WCo in No. 51 by DFT (PBEsol) → volume 13 Å³ per atom
RbPtO6Cl in No. 149, -1% uniaxial strain along [0001] by hybrid DFT (HSE06) → calculated band gap 3.3 eV
Ag2HgGeTeSSe2 in No. 1 by mBJ → calculated band gap 0.7 eV
hafnium molybdate in No. 164, -3.6% biaxial strain in the (0001) plane, other dimensions held by HSE06+D3 → mean distance to the nearest neighbour 1.760 Å, shortest distance from Mo to its first shell of neighbours 1.694 Å, longest distance from Mo to its first shell of neighbours 1.759 Å
WZrS2Se2 in No. 156, +1.6% biaxial strain in the (0001) plane, other dimensions held by r²SCAN+rVV10 → density of states within about 0.2 eV of the Fermi level 0.310 states/eV per atom, energy relative to the unstrained cell 7.494 meV/atom, mean in-plane stress, positive in tension 3.366 GPa
Fr2CdH4 in I4/mmm by DFT (r2SCAN) (remark: doubtful: two programs disagree under PBEsol) → lowest optical phonon at the zone centre (negative if imaginary) -134.8 cm⁻¹
Rb4ZnAs2 in R-3m by DFT (r2SCAN) → density 3.226 g/cm³, mean distance to the nearest neighbour 3.003 Å, lattice constant a 5.998 Å, lattice constant c 27.61 Å, mean distance from the Rb site to its first shell of neighbours 3.860 Å
ZrS2 in P63mc, -4.5% biaxial strain in the (0001) plane by HSE06+D3 → calculated band gap 1.3 eV; vs expt.: unstrained ZrS2 (1T, P-3m1): band gap = 1.7 eV
Ca4O4Br3Cl in Cm by rVV10 → volume 21 Å³ per atom
diniobium nitride in No. 136 by HISS → calculated band gap 0.0 eV; vs expt.: Nb2N (hexagonal, P63/mmc): band gap = 0 eV (a metal, no gap)
MgZnSn2As4 in I-4 by PBEsol+D3(BJ) (remark: doubtful: the gap is so narrow that the bands may be inverted) → hole mass (harmonic mean over directions) 0.081 m_e
CuIrS2 in No. 166 by DFT (PBEsol) → elastic constant C33 302.4 GPa, elastic constant C44 12.54 GPa, Poisson's ratio (Hill average) 0.385, longitudinal speed of sound in a polycrystal 4.816 km/s, transverse speed of sound in a polycrystal 2.081 km/s, elastic Debye temperature 266.4 K
monoclinic silicon arsenide, at 6 GPa by rVV10 → volume 21 Å³ per atom
LiBSe2 in No. 122 by r²SCAN+D3(BJ)-ATM → static dielectric constant 8
HfZr3O in No. 221 by TM → calculated band gap 0.0 eV
InGaSTe2 in No. 9 by DFT (r2SCAN) → hole mass (harmonic mean over directions) 0.416 m_e, highest zone-centre vibration of the computed cell 368.7 cm⁻¹, energy of mixing from Ga2STe2 and In2STe2 in the Cc structure 1.244 meV/atom
La2YCl3 in No. 12 by HSE12s → calculated band gap 0.0 eV
Cs2HfBr5I in No. 107, +1% uniaxial strain along [110] by PET-OMat-S (machine-learned potential) → volume 41 Å³ per atom
bismuth telluride in No. 167 by hybrid DFT (HSE06) → calculated smallest direct gap 1.091 eV; vs expt.: Bi2Te3 (R-3m): smallest direct gap = 0.18 eV
HfPSe in No. 71 by PET-OMat-S (machine-learned potential) → formation energy -1.1 eV per atom
Pb3Zn3Te5Se in Cm by hybrid DFT (HSE06) (remark: doubtful: it includes the strain energy of another functional's geometry) → formation energy -0.4 eV per atom
NiCo2GeSi2 in No. 99 by LDA+SOC → magnetic moment 0.1 μB per atom
NbAu in No. 51, on the lattice of NbPt by DFT-LDA → density of states within about 0.2 eV of the Fermi level 0.691 states/eV per atom
Ca3SeC3 in No. 187, -2.25% uniaxial strain along [0001] by rev-vdW-DF2 → energy relative to the unstrained cell 3.851 meV/atom, uniaxial stress, positive in tension -2.909 GPa
TaPdCu4 in F-43m by TM → volume 13 Å³ per atom
Pd5Cd in No. 65 by DFT (r2SCAN) → lowest optical phonon at the zone centre (negative if imaginary) 107.4 cm⁻¹
Ga7AlN4P4 in P3m1 by DFT (PBEsol) → formation energy -0.3 eV per atom
ZrNb2C2 in No. 166 by DFT (PBEsol) → calculated band gap 0.0 eV
BCl3 in P63/m, at 3 GPa by PET-OMat-S+D3(BJ) (machine-learned potential) → volume 21 Å³ per atom; vs expt.: BCl3 (P63/m) at ambient pressure: volume = 26.21 Å³/atom (diffraction)
tungsten oxytetrachloride in No. 2 by HSE06+D3(BJ) → volume 24 Å³ per atom; vs expt.: WOCl4 (I4): volume = 23.94 Å³/atom (diffraction)
η-Mn3N2 in I4/mmm, -1.6% uniaxial strain along [001] by r²SCAN+rVV10 → density of states within about 0.4 eV of the Fermi level 0.318 states/eV per atom, largest spin moment on one atom 3.473 μB; vs expt.: unstrained Mn3N2 (I4/mmm): ordered moment = 3.4 μB (for Mn, 11 K, neutron powder diffraction)
Sr2SSe in R-3m by DFT (PBEsol) → formation energy -2.1 eV per atom